Computed values

Compound & Space group & Theory & Remark & Average volume per atom [Å³/atom] & measured \\
\hline
Ge2BiSbTe5 & Cm & PET-MAD-S 1.6 (machine-learned potential) & - & 32.8 & - \\
lanthanum yttriate & P3m1 & PBE & - & 15.2 & - \\
gamma-trisilicon tetranitride & - & PBEsol & - & 8.3 & Si3N4 (P63/m): volume = 10.39 Å³/atom (150 K, diffraction) \\
4H-copper & P63/mmc & EAM (force field) & - & 11.8 & Cu (Fm-3m): volume = 11.81 Å³/atom (diffraction) \\
TiCoNi2Al2 & Amm2 & SevenNet-l3i5 (machine-learned potential) & doubtful: it relaxed to a cell whose proportions differ from the given one's by over 8% & 12.3 & - \\
Ni3Sn4 & C2/m & MACE-MPA-0 (machine-learned potential) & - & 18.3 & volume = 17.86 Å³/atom (diffraction) \\
CaNi2Si2 & I4/mmm & MACE-MPA-0 (machine-learned potential) & - & 15.5 & - \\
hexagonal MnCoGe & P63/mmc & PBE & - & 12.3 & - \\
PbCdSSe & R3m & SevenNet-0 (machine-learned potential) & - & 26.0 & - \\
NbW3Se8 & Pmm2 & r2SCAN+D3(BJ) & - & 20.8 & - \\
gold diantimonide & Pa-3 & PBE & - & 26.0 & volume = 24.60 Å³/atom (diffraction) \\
Ag2CuSn & Pmn21 & PET-MAD-S 1.6 (machine-learned potential) & - & 17.3 & - \\
BaPbTi2O6 & Imm2 & revPBE & - & 13.7 & - \\
MnFePt & P3m1 & PET-OMat-S (machine-learned potential) & - & 14.0 & - \\
beta-lithium metagallate & - & PBEsol & - & 10.8 & volume = 10.75 Å³/atom (diffraction) \\
CaC2-type strontium acetylide & - & r2SCAN & - & 19.1 & volume = 19.09 Å³/atom (diffraction) \\
Zr3Si2GeN8 & C2 & PBE & - & 12.4 & - \\
Ni3PtGeSi3 & Pm & SevenNet-0 (machine-learned potential) & - & 13.4 & - \\
In3Al2As2Sb3 & Imm2 & PBE & - & 31.1 & - \\
HfTiSiGeO8 & I-4m2 & PBE & - & 10.9 & - \\
Co2NiRuSi8 & I4/mmm & GFN1-xTB (tight binding) & - & 14.7 & - \\
2H-VTe2 & P63/mmc & rev-vdW-DF2 & - & 25.1 & VTe2 (C2/m): volume = 24.47 Å³/atom (diffraction) \\
zincblende zinc monoxide & - & PBEsol & - & 11.8 & ZnO (P63mc): volume = 11.90 Å³/atom (298 K, diffraction) \\
TeSe & P4/mmm & PET-OMAD-S (machine-learned potential) & - & 26.2 & - \\